* Al3InSb2P2 (P3m1, no. 156): AM05 V/N 25.9 Å³/atom
* black phosphorus (P), -2.25% uniaxial strain along [100], other dimensions held: SCAN+rVV10 DOS within ~0.2 eV of EF 0.014 states/eV per atom, strain energy Es 7.351 meV per atom, σ_uniaxial (tensile > 0) -5.335 GPa
* Ca4CsAs3 (P4/mmm, no. 123): SCAN+rVV10 theoretical band gap Eg 0.77 eV
* VTiZrS6 (P3m1, no. 156), on the lattice of ZrTiSnS6: LDA theoretical band gap Eg 0.00 eV
* GaCu2Sc (P4/mmm, no. 123): SCAN V/N 14.9 Å³/atom [experimental value: GaCu2Sc (Fm-3m): volume = 14.59 Å³/atom (diffraction)]
* In3ZrHf2Mg6 (C2/m, no. 12), at 2 GPa: MACE-MPA-0 (machine-learned potential) lowest zone-centre optic mode frequency (negative when imaginary) 70.52 cm⁻¹
* rhombohedral Sb2Te3 (R-3m), -0.8% uniaxial strain along [1-100]: r2SCAN+rVV10 strain energy Es 0.396 meV per atom, σ_uniaxial (tensile > 0) -0.459 GPa
* YSrNO (P4/mmm, no. 123): MACE-MPA-0 (machine-learned potential) lowest zone-centre optic mode frequency (negative when imaginary) -139.9 cm⁻¹
* YZrCu2In2 (P-6m2): PET-MAD-S 1.6 (machine-learned potential) formation energy per atom -0.41 eV/atom
* CaSc3N (Pm-3m): WC (remark: doubtful: it includes the strain energy of another functional's geometry) formation energy per atom -0.63 eV/atom
* ZnLi2Cl2Br2 (Cmmm, no. 65): r2SCAN electron effective mass 0.55 mₑ
* MgCuAl (Cmcm): EAM (force field) (remark: without LO-TO splitting) highest optical phonon frequency at Γ 337 cm⁻¹
* ScK3Cl6 (R-3, no. 148): revTPSS (remark: doubtful) hole conductivity effective mass (directional harmonic mean) 8.029 mₑ
* Li4Cl3Br (Pm-3m, no. 221), +2.4% biaxial strain in the (001) plane: HSE06 calculated density 2.433 g/cm³, nearest-neighbor distance averaged over all atoms 2.560 Å, shortest Li–neighbor distance in the first coordination shell 2.560 Å, maximum distance from Li to its first-shell neighbors 2.670 Å, strain perpendicular to the (001) plane -1.818 %
* PtMnBr6 (R-3, no. 148): PET-OMat-S (machine-learned potential) (remark: not the ground state; without LO-TO splitting) highest optical phonon frequency at Γ 198 cm⁻¹
* ZnLa2 (C2/c): PBEsol average distance from the Zn site to its 12 nearest neighbors 3.389 Å
* YLaLi2Se4 (P2/m, no. 10): PBEsol V/N 23.6 Å³/atom
* InBi3S6 (R3m, no. 160), +4.5% biaxial strain in the (0001) plane, other dimensions held: r2SCAN+D3(BJ) (remark: without LO-TO splitting) highest optical phonon frequency at Γ 246 cm⁻¹
* Hg3MgTe4 (R3m, no. 160): r2SCAN (remark: doubtful: two programs disagree under PBEsol) c 45.18 Å
* CuTiZr (Imma, no. 74): OFR2 theoretical band gap Eg 0.00 eV
* K4SeTe (R-3m): r2SCAN V/N 41.7 Å³/atom
* Au2NaKTe2 (P-3m1, no. 164): PBEsol (remark: without LO-TO splitting) highest optical phonon frequency at Γ 143 cm⁻¹
* NiCu2O2 (P-3m1, no. 164): r2SCAN calculated density 7.398 g/cm³, nearest-neighbor distance averaged over all atoms 2.066 Å, cell length a 2.842 Å, c 6.987 Å, average distance from the Cu site to its 4 nearest neighbors 2.240 Å
* TlPS3 (Immm), on the lattice of CsPS3: HSE06 nearest-neighbor distance averaged over all atoms 2.295 Å, average distance from the Tl site to its 10 nearest neighbors 3.729 Å